Calculated properties

| formula | space group | theory | result | experimental value |
|---|---|---|---|---|
| cotunnite (lead chloride) | - | r2SCAN+D3 | lattice constant a 7.594 Å; lattice constant b 4.527 Å; lattice constant c 9.080 Å | a = 7.605 Å (compiled crystal data, on the paper's own axes) |
| Cu3Au-type PdCu₃ | - | r2SCAN meta-GGA | formation energy -0.10 eV per atom | - |
| Tb₄GaSbS₉ | Aea2 | vdW-DF3-opt2 | formation energy -1.67 eV per atom | - |
| 1:2 ordered perovskite barium magnesium niobate | - | DFT-LDA | electronic permittivity 4.94 | - |